Computed values

We ran HSE on Ca4Ti3O10 in I4/mmm and found that its density is 3.846 g/cm³, its mean distance to the nearest neighbour is 2.048 Å, its lattice constant a is 3.841 Å, its lattice constant c is 27.15 Å and its mean distance from the Ti site to its 6 nearest neighbours is 1.925 Å.
When GeSn3S7Te in P3m1 is calculated with rev-vdW-DF2, the formation energy is -0.37 eV/atom.
When Li₂SrNb₂O₇ in I4/mmm, No. 139 (-0.5% biaxial strain in the (001) plane) is calculated with GW (G₀W₀@PBE), the calculated band gap is 3.03 eV.
When Lu₃GaO in Pm3̄m, No. 221 is calculated with r²SCAN, the bulk modulus is 99 GPa.
We ran LDA on Fe₇RhNi₂ in P3m1, No. 156 (remark: doubtful) and found that its net magnetic moment is 0.40 μB/atom.
We ran r²SCAN on Ti₅Co₂ in C2/c, No. 15 (at 15 GPa) and found that its longest distance from Ti to its first shell of neighbours is 2.995 Å and its change in volume is -9.565 %.
We ran TM on CaMn₂P₂ in I4/mmm, No. 139 and found that its density of states within about 0.2 eV of the Fermi level is 0.630 states/eV per atom, its spin polarisation near the Fermi level is -45.46 % and its largest spin moment on one atom is 1.275 μB. When CaMn2P2 (P-3m1) is measured, the ordered moment is 4.2 μB (single crystal, for Mn, 6 K, single-crystal neutron diffraction).
We ran revTPSS on Sc₂MnNi in P4/mmm, No. 123 and found that its density of states within about 0.2 eV of the Fermi level is 0.977 states/eV per atom, its mean Fermi velocity is 3.299 10⁵ m/s, its spin polarisation near the Fermi level is -26.79 % and its largest spin moment on one atom is 3.219 μB.
We ran HSE on Ba₂Sr₂SiGe in P4̄m2, No. 115 and found that its calculated smallest direct gap is 0.536 eV.
We ran GGA-PBEsol on NdCuIn3 in I4mm and found that its calculated band gap is 0.00 eV.
We ran r2SCAN+rVV10 on RuCo₅ in P6̄2m, No. 189 and found that its volume is 11.2 Å³/atom.
When NbW₃S₄Se₄ in Imm2, No. 44 is calculated with r2SCAN+SOC, the density of states within about 0.4 eV of the Fermi level is 0.291 states/eV per atom.